Task: estimate the PET-OMat-S (machine-learned potential) result for cubic Ba3SrO4 in #221.
Answer: longitudinal speed of sound in a polycrystal 4.664 km/s, transverse speed of sound in a polycrystal 2.626 km/s and elastic Debye temperature 314.6 K

Task: estimate the PET-OMat-S (machine-learned potential) result for Sn2Cu in Fm-3m.
Answer: longitudinal speed of sound in a polycrystal 3.465 km/s, transverse speed of sound in a polycrystal 1.497 km/s and elastic Debye temperature 177.4 K

Q: What does r2SCAN give for face-centered cubic Ti?
A: The longitudinal speed of sound in a polycrystal is 5.985 km/s, the transverse speed of sound in a polycrystal is 2.930 km/s and the elastic Debye temperature is 378.3 K.
As measured, Ti (P63/mmc) has a longitudinal speed of sound of 6070 m/s (298 K), a transverse speed of sound of 3.2 km/s (293 K) and a Debye temperature of 420 K (compiled low-temperature limit).

Task: estimate the PET-MAD-S 1.6 (machine-learned potential) result for cubic KAgSiF6 in #216.
Answer: longitudinal speed of sound in a polycrystal 4.371 km/s, transverse speed of sound in a polycrystal 1.834 km/s and elastic Debye temperature 248.4 K